{"formula": "KInSe2", "sg": "I-42d", "case": "(3 1 2) slab", "xc": "r²SCAN+rVV10", "surface energy [J/m²]": 0.48}
{"formula": "CaLaCu3", "sg": "Cmcm", "case": "(0 1 0) slab", "xc": "the study of adsorption in HSE06 (starting from r²SCAN's structures)", "HSE06-calculated hydrogen adsorption energy ΔE_H [eV]": -0.465}
{"formula": "GdFe4B", "sg": "P6/mmm", "case": "(11-22) surface", "xc": "DFT-r2SCAN", "surface energy [J/m²]": 2.12}
{"formula": "Hf2TiO6", "sg": "Pbcn", "case": "ion: O, by: vacancy, directions: 1", "xc": "a search for hops corrected in HSE06 (with a learned potential, which alone relaxed some or all structures)", "remark": "here with no correction for the supercell's size", "O vacancy migration barrier along the lowest-energy path (HSE06) [eV]": 0.81}
{"formula": "RbSbTe2", "sg": "R-3m", "xc": "the study of doping limits (r²SCAN+rVV10, against HSE06's band edges)", "EC − EF at the n-type doping limit [eV]": 0.36, "p-type pinning energy relative to the VBM [eV]": 0.28}
{"formula": "Bi2OF4", "sg": "C2/c", "xc": "DFT-HSE06", "computed min. direct gap [eV]": 5.81, "computed band-gap energy (incl. SOC) [eV]": 4.96}
{"formula": "Zr7ReO16", "sg": "P1", "xc": "DFT-r2SCAN", "maximum atomic magnetic moment μ_max [μ_B]": 1.42, "net magnetization [T]": 0.00, "min(E_non-FM) − EFM [meV per magnetic atom]": -3}
{"formula": "V5Au", "sg": "P-3c1", "xc": "DFT-r2SCAN", "maximum atomic magnetic moment μ_max [μ_B]": 0.68, "net magnetization [T]": 0.00, "absolute spin polarisation at the Fermi level [%]": 0.00, "min(E_non-FM) − EFM [meV per magnetic atom]": -4}
{"formula": "Ge3Se4", "sg": "P212121", "case": "(100) surface", "xc": "r²SCAN+rVV10", "ionization potential (IP) [eV]": 5.50}
{"formula": "ErMn2O5", "sg": "Pbam", "xc": "DFT-r2SCAN", "average volume per atom [Å³ per atom]": 10.7, "experiment": "volume = 10.78 Å³/atom (diffraction)"}
{"formula": "InSiSe3", "sg": "R-3", "xc": "DFT-HSE06", "computed min. direct gap [eV]": 2.11, "computed band-gap energy (incl. SOC) [eV]": 1.67}
{"formula": "CaVO2", "sg": "R-3m", "case": "bands: r2scan, kelvin: 600", "xc": "r²SCAN+DMFT on the frontier bands at 600 K", "instantaneous on-site magnetic moment along a single axis from dynamical mean-field theory applied to the frontier bands [μ_B]": 2.97}
{"formula": "ZnSnP2O7", "sg": "P-1", "xc": "DFT-HSE06", "average volume per atom [Å³ per atom]": 14.8}
{"formula": "ErSbO4", "sg": "P-1", "xc": "DFT-r2SCAN", "remark": "4f levels left out", "computed electronic band gap [eV]": 3.24}
{"formula": "Sc3InO", "sg": "Pm-3m", "xc": "DFT-r2SCAN", "shear modulus [GPa]": 68, "elastic modulus (E) [GPa]": 168}
{"formula": "Cs2HfO3", "sg": "Cmcm", "xc": "G₀W₀@r²SCAN", "computed smallest vertical QP gap minus fundamental QP gap (G₀W₀ without e–h interaction) [eV]": 0.02}
{"formula": "Zr3CTe", "sg": "Cmcm", "xc": "DFT-r2SCAN", "average volume per atom [Å³ per atom]": 18.9}
{"formula": "Sr2Te5", "sg": "Cmcm", "xc": "r²SCAN+rVV10", "D_calc [g/cm3]": 5.80, "decomposition energy ΔEd (compound minus competing phases) [meV/atom]": 160, "atomization energy per atom [eV/atom]": 3.35, "DOS(EF) [per eV per atom]": 0.74}
{"formula": "Ti4Ni2P3", "sg": "Amm2", "xc": "DFT-r2SCAN", "net magnetization [μ_B/atom]": 0.00}
{"formula": "orthorhombic BiTaO4", "xc": "DFT-r2SCAN", "D_calc [g/cm3]": 9.05, "decomposition energy ΔEd (compound minus competing phases) [meV/atom]": -31, "atomization energy per atom [eV/atom]": 5.99, "experiment": "BiTaO4 (phase not stated): density = 9.149 g/cm³ (from XRD lattice parameters)"}
{"formula": "Cu2MgSnTe4", "sg": "I-42m", "xc": "r²SCANh", "computed electronic band gap [eV]": 0.95}
{"formula": "YSc3O6", "sg": "P21/m", "xc": "r²SCAN for the defects, against the other code's G0W0 band edges", "p-type pinning level above the G0W0 valence band edge [eV]": 1.25, "n-type Fermi-level limit below the G₀W₀ conduction band edge [eV]": -0.61}
{"formula": "Cu2CdO4", "sg": "I41/a", "case": "gap: HSE06, wavelength: 589, thickness: 500", "xc": "r²SCAN with independent particles and HSE06's gap, at long wavelengths", "n(0) (IPA)": 2.79, "zero-frequency birefringence at the independent-particle level": 0.593}
{"formula": "CdAl4Sb4S", "sg": "I-4", "xc": "G₀W₀@r²SCAN", "computed G0W0 band gap [eV]": 1.82}